AlLi2BSe4 (I-4) | DFT (r2SCAN) | volume: 20.7 A^3/atom
Cd2Zn4Ru (I4/mmm) | optB86b-vdW | N(E) within ~0.2 eV of E_F: 0.418 states/eV per atom
C16H11ClO (P1), +2.25% uniaxial strain along [010] | r2SCAN+rVV10 | computed minimum direct band gap: 2.380 eV
V2AlN (P63/mmc) | DFT-PBEsol | N(E) within ~0.2 eV of E_F: 0.670 states/eV per atom | G_VRH: 137.9 GPa | isotropic Young's modulus in the Voigt–Reuss–Hill (VRH) scheme: 333.5 GPa | elastic stiffness coefficient c11: 356.7 GPa | elastic stiffness coefficient c12: 70.42 GPa | elastic stiffness coefficient c13: 128.2 GPa
TiTa2NiSi4 (Pmm2) | DFT (r2SCAN) (remark: doubtful: it relaxed to a cell whose proportions differ from the given one's by over 8%) | enthalpy of formation: -0.30 eV/atom
Pd3Ir2Fe2 (R3m) | DFT-PBEsol | crystal density: 14.26 g/cm³ | average nearest-neighbor distance ⟨d_NN⟩: 2.587 Å | lattice parameter a: 2.688 Å | c: 45.52 Å | mean distance between the iridium site and the 12 closest atoms: 2.678 Å
Pb3SeO6 (R-3) | DFT (r2SCAN) | conduction-band effective mass: 0.52 m₀
C5H12Cl2N2Pd (P212121), at 1.5 GPa | rVV10 | computed energy gap: 1.91 eV
Al2TaNbO8 (P-1) | HSE06+BSE | binding energy E_b of the lowest-energy direct exciton: 0.727 eV | refractive index n at 589 nm with electron-hole interaction: 2.246
Sc3Ir2Ag3 (P-62m) | vdW-DF-cx | enthalpy of formation: -0.54 eV/atom
CoGeO3 (R32) | r2SCAN+rVV10 | enthalpy of formation: -1.56 eV/atom
Al2Ti2C3 (C2/m), +6.75% shear strain between [001] and [010] | DFT-PBEsol | N(E) within ~0.2 eV of E_F: 0.351 states/eV per atom | elastic strain energy: 15.38 meV/atom | stress in shear: 6.499 GPa
NaCl-type uranium monoantimonide | optB86b-vdW | volume: 28.9 A^3/atom; vs measured: volume 29.85 Å³/atom (diffraction)
Zn6AgV (P4/mmm) | DFT (r2SCAN) | N(E) within ~0.2 eV of E_F: 0.395 states/eV per atom
D022-type trinickel aluminide | DFT (r2SCAN) | N(E) within ~0.2 eV of E_F: 1.242 states/eV per atom | mean carrier speed at the Fermi energy: 1.861 10⁵ m/s | G_VRH: 70.57 GPa | isotropic Young's modulus in the Voigt–Reuss–Hill (VRH) scheme: 189.5 GPa | elastic stiffness coefficient c11: 275.5 GPa | elastic stiffness coefficient c12: 134.5 GPa; vs measured: Ni3Al (L1_2, Pm-3m): shear modulus 77.8 GPa, Young's modulus 203.1 GPa
SnTiBa2O6 (P4/mmm), +3.6% shear strain between [001] and [110] | DFT-PBEsol | hole eff. mass (directional harmonic avg.): 1.102 m₀ | elastic strain energy: 5.869 meV/atom | stress in shear: 3.924 GPa